Computed values

1. HfTaNb2Si8 in Imm2: MACE-MPA-0 (machine-learned potential) atomic volume 15 Å³/atom
2. AuGaTe2 in R3m: PW91 atomic volume 32 Å³/atom
3. NbMo in Cmmm, -3% biaxial strain in the (001) plane: PBEsol atomic volume 16 Å³/atom
4. Sn2Si3C4Ge in R3m, at 6 GPa: optB88-vdW atomic volume 14 Å³/atom
5. TaTi7Si8 in Pmmm: vdW-DF2 atomic volume 16 Å³/atom
6. Ga4Al2PAs5 in Cm: PET-OMat-S (machine-learned potential) atomic volume 23 Å³/atom
7. rock-salt TaC in Fm-3m: optB88-vdW atomic volume 11 Å³/atom [experiment: volume = 11.04 Å³/atom (diffraction)]
8. HfSn3O8 in P-4m2: PET-OMat-S (machine-learned potential) atomic volume 12 Å³/atom
9. Rb2MnTe2 in Ibam, -0.75% biaxial strain in the (001) plane: PBEsol atomic volume 38 Å³/atom [experiment: unstrained Rb2MnTe2 (Ibam): volume = 39.08 Å³/atom (diffraction)]
10. NbV3C2N2 in Pmm2: PET-MAD-S 1.6 (machine-learned potential) atomic volume 9 Å³/atom
11. YScSb4 in Amm2: PBE atomic volume 26 Å³/atom
12. Ba2PTaO6 in P4/mmm: PBE atomic volume 14 Å³/atom
13. BaB2S4 in Cc, +1.2% biaxial strain in the (100) plane: MACE-MPA-0 (machine-learned potential) atomic volume 23 Å³/atom [experiment: unstrained BaB2S4 (Cc): volume = 20.99 Å³/atom (diffraction)]
14. Li2Ag2Sn2Sb3As in Fmm2: SevenNet-l3i5 (machine-learned potential) atomic volume 27 Å³/atom
15. MoP in P-6m2, external pressure of 1.5 GPa: PBEsol atomic volume 14 Å³/atom [experiment: MoP (P-6m2) at ambient pressure: volume = 14.35 Å³/atom (diffraction)]
16. CsRbPbCl6 in F-43m: PBEsol atomic volume 30 Å³/atom
17. MgCu2-type SrAl2: PET-OMAD-S (machine-learned potential) atomic volume 23 Å³/atom
18. Al3PAs2 in P3m1: PBEsol atomic volume 22 Å³/atom
19. Ga3AlB2N6 in Cm: LDA atomic volume 11 Å³/atom
20. In5ScN6 in R3: SevenNet-l3i5 (machine-learned potential) atomic volume 16 Å³/atom
21. BaCd2P2 in P-3m1: PBE atomic volume 26 Å³/atom
22. A-type Pr2O3 in P-3m1, -2% biaxial strain in the (10-10) plane: MACE-MPA-0 (machine-learned potential) atomic volume 16 Å³/atom [experiment: unstrained Pr2O3 (P321): volume = 15.40 Å³/atom (diffraction)]
23. TaNbC2 in P-6m2: PBE atomic volume 12 Å³/atom
24. HgHF in F-43m: PBE atomic volume 14 Å³/atom
25. ZrTa2C3 in P21/m: r2SCAN atomic volume 12 Å³/atom
26. Ga4As3N in P-43m: optB86b-vdW atomic volume 20 Å³/atom
27. NbO2 in I41/a, biaxially strained by -1.5% in the (001) plane: PBEsol atomic volume 11 Å³/atom
28. Li5In4 in P-3m1, uniaxial [11-20] strain of +1.6%: PBEsol atomic volume 19 Å³/atom
29. MnB2 in P6/mmm, biaxially strained by -1.6% in the (0001) plane: PET-OMat-S (machine-learned potential) atomic volume 7 Å³/atom [experiment: unstrained MnB2 (P6/mmm): volume = 7.92 Å³/atom (diffraction)]
30. α-Si3N4, uniaxial [11-20] strain of +2.4%: PET-MAD-S 1.6 (machine-learned potential) atomic volume 11 Å³/atom [experiment: unstrained Si3N4 (P31c): volume = 10.49 Å³/atom (diffraction)]
31. Pb6HgZnSe8 in P2/m: MACE-MPA-0 (machine-learned potential) atomic volume 30 Å³/atom
32. Nb2Se3 in P21/m, biaxially strained by -0.5% in the (001) plane: PBE atomic volume 20 Å³/atom [experiment: unstrained Nb2Se3 (P21/m): volume = 20.02 Å³/atom (diffraction)]